Within HSE06 hybrid DFT, Cs2NbHO3 (I4mm) is found to have a calculated smallest direct band-gap energy E_g,dir of 3.19 eV.
Within HSE06 hybrid DFT, LuTlPo2 (P63/mmc) is found to have a calculated smallest direct band-gap energy E_g,dir of 1.50 eV.
Within HSE06 hybrid DFT, RbPdSb (Cmcm) is found to have a calculated smallest direct band-gap energy E_g,dir of 0.58 eV.
Ca3AsN (Pm-3m) was studied in HSE06 hybrid DFT, where its calculated smallest direct band-gap energy E_g,dir equals 1.49 eV.
Within r2SCAN meta-GGA, BeB2C2 (P6_3/mmc) is found to have a calculated smallest direct band-gap energy E_g,dir of 1.13 eV.
wurtzite-derived Mg2SbN3 was studied in r²SCANh, where its calculated smallest direct band-gap energy E_g,dir equals 2.70 eV and its crystal density equals 4.39 g/cm3.
BAsO3 (R3) was studied in HSE06 hybrid DFT, where its calculated smallest direct band-gap energy E_g,dir equals 6.16 eV.
Se (I4_1/acd) was studied in DFT (PBE), where its calculated smallest direct band-gap energy E_g,dir equals 0.92 eV. As measured, Se (P3221) has a smallest direct gap of 1.95 eV (at an unstated temperature).
Na5CoO4F2 (P-1) was studied in HSE06 hybrid DFT, where its calculated smallest direct band-gap energy E_g,dir equals 2.72 eV and its crystal density equals 2.89 g/cm3.
Within HSE06 hybrid DFT, SrLuCuTe3 (Pnma) is found to have a calculated smallest direct band-gap energy E_g,dir of 1.33 eV, a crystal density of 6.49 g/cm3 and an energy above the convex hull of competing phases of -13 meV/atom.
MnV2O4 (Fd-3m) was studied in r²SCAN+U, where its calculated smallest direct band-gap energy E_g,dir equals 0.93 eV.
YBiCl6 (P-6) was studied in HSE06 hybrid DFT, where its calculated smallest direct band-gap energy E_g,dir equals 4.44 eV.
Cs3V2O5F4 (P1) was studied in HSE06 hybrid DFT, where its calculated smallest direct band-gap energy E_g,dir equals 3.96 eV.
K2Al2As2O7 (R-3m) was studied in HSE06 hybrid DFT, where its calculated smallest direct band-gap energy E_g,dir equals 5.84 eV.
KCN (R3m) was studied in HSE06 hybrid DFT, where its calculated smallest direct band-gap energy E_g,dir equals 7.25 eV.
Within DFT (PBE), Mg2ScO2(BO3) (P2/m) is found to have a calculated smallest direct band-gap energy E_g,dir of 3.38 eV.
B6As (R-3m) was studied in HSE06 hybrid DFT, where its calculated smallest direct band-gap energy E_g,dir equals 3.54 eV. Measurements on B6As (R-3m) find a smallest direct gap of 3.46 eV (film, room-temperature spectroscopic ellipsometry).
KAcTe2 (Fm-3m) was studied in HSE06 hybrid DFT, where its calculated smallest direct band-gap energy E_g,dir equals 1.44 eV.
Within DFT (PBEsol), Li3Mg2Cr3O8 (F222) is found to have a calculated smallest direct band-gap energy E_g,dir of 1.87 eV.
Within HSE06 hybrid DFT, CuPt-ordered In0.5Ga0.5Sb (R3m) is found to have a calculated smallest direct band-gap energy E_g,dir of 0.16 eV. Experimentally, In0.5Ga0.5Sb (alloy, F-43m) has a band gap of 0.43 eV.
Li2SrGeO4 (Pmn21) was studied in HSE06 hybrid DFT, where its calculated smallest direct band-gap energy E_g,dir equals 5.92 eV, its crystal density equals 4.06 g/cm3 and its energy above the convex hull of competing phases equals 18 meV/atom.
Within r²SCAN+rVV10, LiMoNS (Cm) is found to have a calculated smallest direct band-gap energy E_g,dir of 1.24 eV.
Within r²SCANh, KAg(NO3)2 (R3) is found to have a calculated smallest direct band-gap energy E_g,dir of 3.93 eV, a crystal density of 3.24 g/cm3 and an energy above the convex hull of competing phases of 11 meV/atom. Measurements on KAg(NO3)2 (monoclinic) find a density of 3.219 g/cm³.
Within HSE06 hybrid DFT, AgMn2FeSe4 (Pmn21) is found to have a calculated smallest direct band-gap energy E_g,dir of 1.55 eV.